crystal  symmetry  system  theory  remark  result  experiment
Pd2Rh2Cu  Cmcm  -  PBEsol  -  K$_0$ 228 GPa  -
InGaMgS4  R3m  -  LDA  -  computed band-gap energy 0.7 eV  -
Co4Pd3Fe2  C2/m  -  PBEsol  -  computed band-gap energy 0.0 eV  -
SrMoFeP2  I-4m2  -  HSE06  -  frequency of the lowest Γ-point optical mode (negative values denote imaginary frequencies) 91.81 cm⁻¹  -
AuZnNi$_8$Mg$_2$  P$\bar{4}$m2, no. 115  -  N12  -  density of electronic states g(E) within roughly 0.4 eV on either side of the Fermi level 0.921 states/eV per atom  -
NbTaSi$_2$P$_2$  Pm, no. 6  -  r2SCAN  -  frequency of the lowest Γ-point optical mode (negative values denote imaginary frequencies) 61.67 cm⁻¹  -
ZnCo$_2$W  P4/mmm, no. 123  -  rMS-RPBEl  -  density of electronic states g(E) within roughly 0.2 eV on either side of the Fermi level 0.643 states/eV per atom; mean Fermi velocity ⟨v$_F$⟩ 4.503 10⁵ m/s  -
Ag$_5$CrP  P4/mmm, no. 123  lattice parameters set to CrPd$_5$P values  r2SCAN  -  net magnetization 0.6 μ_B/atom  -
RbLiGeF6  P312  +2% biaxial strain in the (11-20) plane  r2SCAN  -  average volume per atom 16 Å^3/atom  -
SiH$_3$BrClF  Pnma, no. 62  -  r2SCAN+rVV10  doubtful  orientationally averaged effective hole mass (harmonic average) 3.245 m0  -
SnTa$_2$O$_6$  C2/m, no. 12  (001) plane strained biaxially by -2.4%, remaining dimensions unchanged  TM  -  computed band-gap energy 2.0 eV  -
cubic potassium cadmium fluoride  -  lattice parameters set to RbCdF$_3$ values  DD-r2SCANH  -  computed E$_g$ (direct) 9.922 eV; median optical transition energy 19.55 eV  -
InPt$_4$Ce  F$\bar{4}$3m, no. 216  (001) biaxial strain, ε = -1%  r2SCAN  -  average volume per atom 18 Å^3/atom  -
Ni$_6$Ti$_7$  R$\bar{3}$m, no. 166  (0001) biaxial strain, ε = +1.5%  PBEsol  -  average volume per atom 13 Å^3/atom  -
V2Au3Zn  P4/mmm  on the lattice of V2Pt3Zn  r2SCAN  -  density of electronic states g(E) within roughly 0.2 eV on either side of the Fermi level 0.818 states/eV per atom  -
C$_{16}$H$_4$F$_{10}$N$_4$  P$\bar{1}$, no. 2  P = 4 GPa  r2SCAN+D3(BJ)  -  CBM effective mass 2.17 m0  -
Cu$_3$Pd$_5$  P4/mmm, no. 123  lattice parameters set to Au$_5$Cu$_3$ values  PBEsol  -  density of electronic states g(E) within roughly 0.2 eV on either side of the Fermi level 1.245 states/eV per atom; Voigt–Reuss–Hill shear modulus 37.23 GPa; isotropic Young's modulus in the Voigt–Reuss–Hill (VRH) scheme 99.64 GPa; C$_{11}$ 154.9 GPa; C$_{12}$ 62.67 GPa; C$_{13}$ 92.44 GPa  -
Ga$_3$InPNSb$_2$  Pmm2, no. 25  -  PET-OMAD-S (machine-learned potential)  -  average volume per atom 22 Å^3/atom  -
triclinic tetrathiafulvalene (C$_6$H$_4$S$_4$)  -  P = 4 GPa  r2SCAN+D3(BJ)  -  a 7.197 Å; lattice constant b 8.041 Å; unit-cell parameter c 11.97 Å; mass density 2.052 g/cc; mean nearest-neighbour (NN) spacing 1.302 Å; shortest bond length from C to its first coordination sphere 1.074 Å  C6H4S4 (P-1): a = 8.31, b = 12.78, c = 7.958 Å (100 K, X-ray diffraction, on the paper's own axes)
SnAl$_2$MgO$_6$  R3, no. 146  -  rigid-ion Morse (force field)  without LO-TO splitting  highest phonon wavenumber at q = 0 (without LO–TO splitting) 833 cm⁻¹  -
Cr3Al4  I4/mmm  -0.8% biaxial strain in the (001) plane  PET-OMat-S (machine-learned potential)  -  strain energy 1.162 meV per atom; mean in-plane stress σ$_∥$ (positive = tensile) -1.734 GPa  -
Ti$_2$MgSrN$_4$  P4mm, no. 99  -  r2SCAN-L  -  orientationally averaged effective hole mass (harmonic average) 0.459 m0  -
CuBaTeF  P4/nmm, no. 129  lattice parameters set to BaCuSeF values  PBEsol  -  mean nearest-neighbour (NN) spacing 2.561 Å; average Te-site bond length (4 nearest neighbors) 2.573 Å  -
ordered Mo$_{0.75}$W$_{0.25}$Se$_2$  Cm, no. 8  -  mBEEF  doubtful: it includes the strain energy of another functional's geometry  energy relative to the ordered R3m structure 0.305 meV per atom  -
CePt2Zn3  P6/mmm  -3% biaxial strain in the (0001) plane  PBEsol+SOC  -  computed band-gap energy 0.0 eV  -
Mg2PbZnTe4  Pm  -  LDA  -  computed E$_g$ (direct) 1.393 eV  -
CoIrTi$_4$  P4/mmm, no. 123  strained +2.4% in shear between [100] and [001]  r2SCAN  -  density of electronic states g(E) within roughly 0.2 eV on either side of the Fermi level 0.548 states/eV per atom; spin polarization P close to the Fermi level 4.23 %  -
Pb$_3$Cd$_3$S$_2$Se$_4$  P3m1, no. 156  -  M11  -  computed E$_g$ (direct) 6.255 eV  -
Lu3SbO3  C2/m  -  SevenNet-l3i5 (machine-learned potential)  -  K$_0$ 87 GPa  -
SnY$_4$PTe$_2$  Imma, no. 74  ordered, space group C2/m, 46% unlike pairs  HSE06  -  computed band-gap energy 0.0 eV  -
CuK$_4$RbSb$_2$  R$\bar{3}$m, no. 166  -  HSE06  doubtful: the differences between the cells may be largely numerical noise or rounding  K$_0$ 19 GPa  -
CdSn$_3$S$_2$Se$_2$  R$\bar{3}$m, no. 166  -  MACE-MPA-0 (machine-learned potential)  -  ΔH$_f$ -0.4 eV atom⁻¹  -